Compound & Symmetry & Case & measured & Theory & Remark & Result \\
\hline
AgSn$_{2}$ & Fm$\bar{3}$m & - & - & HSE06 & doubtful & mean density of states in a window of roughly ±0.2 eV centred on E$_{F}$ 0.496 states/eV per atom; average Fermi velocity 11.38 10⁵ m/s \\
ZrTiMo$_{2}$S$_{8}$ & Cm & - & - & rVV10 & - & mean density of states in a window of roughly ±0.4 eV centred on E$_{F}$ 0.622 states/eV per atom; G$_{VRH}$ 24.95 GPa; E$_{VRH}$ 64.32 GPa; Γ-point frequency of the computational cell's topmost phonon branch 371.9 1/cm; ΔH$_{mix}$ relative to TiMoS$_{4}$ (Pm) and ZrMoS$_{4}$ (Pm) 5.584 meV atom⁻¹; ν$_{H}$ 0.289 \\
Ru3CN2 & Amm2 & on the lattice of Ta3CN2 & - & r²SCAN & - & mean nearest-neighbour distance 1.952 Å; mean first-shell distance at the Ru site 2.167 Å \\
TiHfPtSe6 & P312 & - & - & vdW-DF2 & - & mean atomic volume 26 A^3/atom \\
Sm$_{2}$ZnAl & Cmmm & - & - & r²SCAN & - & net magnetic moment μ 3.0 μB/atom \\
MnFe2ZnN & P4/mmm & - & - & HSE06 & - & mean atomic volume 12 A^3/atom \\
ZrHfZn$_{4}$ & F$\bar{4}$3m & - & - & MACE-MPA-0 (machine-learned potential) & - & enthalpy of formation -0.3 eV per atom \\
GaAl$_{3}$As$_{3}$Sb & Cm & - & - & SevenNet-l3i5 (machine-learned potential) & without LO-TO splitting & highest-frequency Γ mode without LO–TO splitting 331 1/cm \\
HfS (hafnium monosulfide) & F$\bar{4}$3m & - & - & RPA@r²SCAN & - & enthalpy of formation -0.8 eV per atom \\
Zn$_{6}$SeTe$_{5}$ & P$\bar{4}$m2 & - & - & PET-OMat-S (machine-learned potential) & - & C44 29.05 GPa; ν$_{H}$ 0.291; v$_{L}$ (polycrystal) 3.682 km/s; shear sound speed (polycrystalline) 1.998 km/s; θ$_{D}$^el 217.2 K \\
PbTiO$_{3}$ (lead(II) titanate) & P2$_{1}$/m & - & PbTiO3 (P4mm): electronic permittivity 7 (300 K), refractive index 2.668 (ceramic, at 633 nm, 300 K, ellipsometry) & PBEsol & - & ε$_{∞}$ (isotropic average) 5.460; long-wavelength refractive index n$_{∞}$ averaged over polarisation directions 2.337 \\
HfTi3N4 & Pm-3m & - & - & r²SCAN+D3(BJ) & - & mean density of states in a window of roughly ±0.2 eV centred on E$_{F}$ 0.420 states/eV per atom \\
Be2Zn5S5Te2 & R3m & - & - & PBEsol & - & bulk modulus B 70 GPa \\
Mg$_{3}$Hf$_{2}$TiIr$_{3}$Ga$_{3}$ & Imm2 & - & - & vdW-DF2 & - & mean atomic volume 17 A^3/atom \\
CsRbAuCl & R3m & - & - & PBEsol & - & ε$_{∞}$ (isotropic average) 3.158; long-wavelength refractive index n$_{∞}$ averaged over polarisation directions 1.777; double refraction (n$_{e}$ − n$_{o}$) -0.046 \\
WRh2 & Immm & - & - & PBEsol & - & mean atomic volume 14 A^3/atom \\